Simulation summary

Within PBE, SnSi4C in #8 is found to have a formation energy of 0.38 eV/atom.

Within PBEsol, YAlO3 (yttrium monoaluminate) in #148 is found to have a formation energy of -3.26 eV/atom. When YAlO3 (perovskite, Pnma) is measured, the formation enthalpy is -1813.4 kJ/mol (298 K).

Sc2SnTe4 in #166 was studied in r2SCAN+rVV10, where its formation energy equals -1.05 eV/atom.

Within rSCAN, BP (boron monophosphide) in #194 (remark: doubtful: it includes the strain energy of another functional's geometry) is found to have a formation energy of 0.86 eV/atom. Measurements on BP (F-43m) find a formation enthalpy of -115 kJ/mol (give or take 0.024, from β-rhombohedral boron and white phosphorus, at 298 K, by fluorine combustion calorimetry).

Ga2SbBr in P-6m2 was studied in MACE-MPA-0 (machine-learned potential) (remark: doubtful: it includes the strain energy of another functional's geometry), where its formation energy equals -0.19 eV/atom.

AlGa2As3 in #156 was studied in PBE+SOC (remark: doubtful: it includes the strain energy of another functional's geometry), where its formation energy equals -0.39 eV/atom.

Within PBE, NbWCo6 in P-6m2 is found to have a formation energy of -0.14 eV/atom.

RhLaSi3 in #107 was studied in PET-OMat-S (machine-learned potential), where its formation energy equals -0.84 eV/atom.

Within SevenNet-0 (machine-learned potential), CuInO in #39 is found to have a formation energy of -0.54 eV/atom.

Ga2AgLi in #225 was studied in MACE-MPA-0 (machine-learned potential), where its formation energy equals -0.18 eV/atom.

Sn2Si3C5 in P3m1 was studied in PW91 (remark: doubtful: it includes the strain energy of another functional's geometry), where its formation energy equals 0.32 eV/atom.

Within LDA, CrB-type AlHf (remark: doubtful: it includes the strain energy of another functional's geometry) is found to have a formation energy of -0.40 eV/atom. Experiment gives it a formation enthalpy of -79.79 kJ/mol (direct synthesis calorimetry).

Within r2SCAN, FeMnY2O6 in #187 (remark: not the ground state; doubtful: it includes the strain energy of another functional's geometry) is found to have a formation energy of -2.87 eV/atom.

Within PET-OMat-S (machine-learned potential), TaNiCoSi in #99 is found to have a formation energy of -0.27 eV/atom.

Within SCAN, SnSrCO in #156 (remark: doubtful: it includes the strain energy of another functional's geometry) is found to have a formation energy of -0.86 eV/atom.

AgMgP in #189 was studied in WC (remark: doubtful: it includes the strain energy of another functional's geometry), where its formation energy equals -0.33 eV/atom.

YScN2 in #123 was studied in PBEsol, where its formation energy equals -1.90 eV/atom.

MnGeSSe in #6 was studied in LDA (remark: doubtful: it includes the strain energy of another functional's geometry), where its formation energy equals -0.15 eV/atom.

Ga4FeTb in #63 was studied in PBE, where its formation energy equals -0.39 eV/atom.

Ni2CoPtSi8 in #99 was studied in PET-OMat-S (machine-learned potential), where its formation energy equals -0.40 eV/atom.

Within LDA, In4TeSe2S in R3m is found to have a formation energy of -0.43 eV/atom.

Ti3Co3GeSi2 in P-6 was studied in PET-OMat-S (machine-learned potential), where its formation energy equals -0.73 eV/atom.

Within PBE+D3(BJ), Al3P2Sb in #44 is found to have a formation energy of -0.41 eV/atom.

Within PET-MAD-S 1.6 (machine-learned potential), PbCs2F6 in #225 is found to have a formation energy of -2.66 eV/atom.

Within PBE, GaSbO4 (gallium antimonate) in #152 is found to have a formation energy of -1.36 eV/atom.

Within PBE, S2MoO9 in Cmmm is found to have a formation energy of -0.61 eV/atom.

Within PBE, Ga6Fe6Ho in #71 is found to have a formation energy of -0.32 eV/atom.

Within r2SCAN, NiCd4 in I4/mmm is found to have a formation energy of 0.14 eV/atom.

Within LDA, GeBi2Sb2Se7 in P-3m1 is found to have a formation energy of -0.30 eV/atom.

Al3GaIn2N6 in #156 was studied in PW91 (remark: doubtful: it includes the strain energy of another functional's geometry), where its formation energy equals -0.42 eV/atom.

Within RPBE, HfWO5 in Pm is found to have a formation energy of -2.60 eV/atom.

CuNaCl2 in #38 was studied in PBEsol, where its formation energy equals -1.02 eV/atom.